First-principles data

With r2SCAN, we obtain for Mn₄TaS₈ (No. 12) (remark: the magnetic order is undecided) a net spin moment of 0.08 μ_B/atom.

Calculations on CuAl2-type chromium diantimonide with PBE yield a largest site-resolved magnetic moment of 2.24 μB, a net magnetization of 0.39 T, a spin polarization ratio at the Fermi energy (absolute value) of 44 % and a min(E_non-FM) − EFM of 9 meV per magnetic atom. In the lab, it shows a saturation moment per atom of 0.4 μB (saturation moment). In the lab, CrSb2 (orthorhombic marcasite, Pnnm) shows an ordered moment of 1.9 μB (for Cr, neutron diffraction).

With r2SCAN, we obtain for SrLaNiO4 (Cmmm) a computed direct gap Eg^dir of 0.92 eV.

With PBE, we obtain for ZrSiO (No. 129) a calculated density of 5.59 g/cm^3, a formation energy with respect to competing phases of 262 meV/atom, a cohesion energy of 6.41 eV/atom and an electronic DOS g(EF) of 0.19 per eV per atom.

With r2SCAN+U+rVV10, we obtain for dirubidium manganese tetrachloride (Rb₂MnCl₄) (No. 139) a mean atomic volume of 28.9 A^3/atom. Experiment gives it a volume of 29.40 Å³/atom (diffraction).

Calculations on Sc2Ni6B (Fm-3m) with PBE yield a mean atomic volume of 12.1 A^3/atom.

With r2SCAN0, we obtain for lithium hexafluorophosphate (LiPF₆) (No. 163) a mean atomic volume of 10.0 A^3/atom.

Calculations on weissbergite (TlSbS2) (P-1) with PBE yield a mean atomic volume of 29.5 A^3/atom. In experiments on TlSbS2 (P-1), the volume is 26.66 Å³/atom (diffraction).

With HSE06, we obtain for CdO (F-43m) a computed direct gap Eg^dir of 0.99 eV. As measured, CdO (Fm-3m) has a smallest direct gap of 2.3 eV (approximate).

With r2SCAN+U, we obtain for TlVMoCl₆ (No. 156) a net spin moment of 0.00 μ_B/atom.

Calculations on LuSeF (P63/mmc) with DD-r2SCANH with spin-orbit coupling yield a computed band gap of 3.20 eV.

With r2SCAN+U, we obtain for FeGaF₆ (No. 148) a net spin moment of 0.00 μ_B/atom.

Calculations on Pd8B (P-3m1) with r2SCAN yield a net spin moment of 0.00 μ_B/atom.

Calculations on NaTlPdF₆ (No. 146) with r2SCAN yield a calculated density of 5.30 g/cm^3, a formation energy with respect to competing phases of 64 meV/atom and a cohesion energy of 3.38 eV/atom.

Calculations on Tl₂Cd₃Se₄ (No. 164) with r2SCAN+rVV10 yield a mean atomic volume of 28.9 A^3/atom.

With r2SCAN, we obtain for Ta4Ni2C3 (P4/mmm) a mean atomic volume of 11.9 A^3/atom.

Calculations on KNiCrF₆ (No. 216) with r2SCAN+U yield a min(E_non-FM) − EFM of 13 meV per magnetic atom.

With r2SCAN, we obtain for Sr3MnFe2O8 (P4/mmm) a largest site-resolved magnetic moment of 3.52 μB, a net magnetization of 0.00 T, a spin polarization ratio at the Fermi energy (absolute value) of 0.0 % and a min(E_non-FM) − EFM of -130.3 meV per magnetic atom.

With PBE, we obtain for 4H-zinc monosulfide (No. 186) a formation energy per atom of -0.82 eV/atom. In the lab, ZnS (sphalerite, F-43m) shows a formation enthalpy of -202.9 kJ/mol (298 K).

Calculations on Y₃Sn (No. 82) with r2SCAN yield a formation energy per atom of -0.52 eV/atom.

Calculations on LiBaAsP₆ (No. 11) (gap: HSE06, wavelength: 589, thickness: 500) with r2SCAN with independent particles and HSE06's gap, where absorption reaches 1 per μm yield a threshold energy hν for an absorption coefficient of 1 per micron of 2.44 eV.

With r2SCAN+rVV10, we obtain for CdFe₂Se₄ (No. 82) a mean atomic volume of 24.9 A^3/atom.

Calculations on indium sesquiselenide (In₂Se₃) (No. 160) with r2SCAN yield a net spin moment of 0.00 μ_B/atom.

Calculations on TlAuS₂ (No. 15) with r2SCAN yield a calculated density of 6.81 g/cm^3, a formation energy with respect to competing phases of 63 meV/atom and a cohesion energy of 3.03 eV/atom.

With r2SCAN+U, we obtain for Ba2NiWO6 (Fm-3m) a computed direct gap Eg^dir of 3.69 eV. In the lab, it shows a band gap of 3.2 eV (powder, UV-visible diffuse reflectance).

With r2SCAN, we obtain for Li₅Zr₆As₈ (No. 166) a shear modulus μ of 54 GPa and a Young modulus of 135 GPa.

With HSE06, we obtain for SmMoO₄Cl (No. 12) (remark: 4f levels left out) a computed band gap of 4.05 eV.

With DD-r2SCANH with spin-orbit coupling, we obtain for NaSbSe₂ (No. 166) a lowest direct band-to-band transition energy minus band gap in DD-r2SCANH of 0.22 eV.

Calculations on CuFe₄S₄ (No. 25) with r2SCAN+rVV10 yield a largest site-resolved magnetic moment of 3.00 μB, a net magnetization of 0.00 T and a min(E_non-FM) − EFM of -186 meV per magnetic atom.

Calculations on K2NaCrO4 (I-4) with r2SCAN+U yield a largest site-resolved magnetic moment of 0.77 μB, a net magnetization of 0.00 T and a min(E_non-FM) − EFM of -1 meV per magnetic atom.

With r2SCAN, we obtain for Na₆Mn₅Te₈ (No. 5) a computed band gap of 1.83 eV.

Calculations on Ag2CdGeSeS3 (Pmn21) with r2SCAN yield a net spin moment of 0.00 μ_B/atom.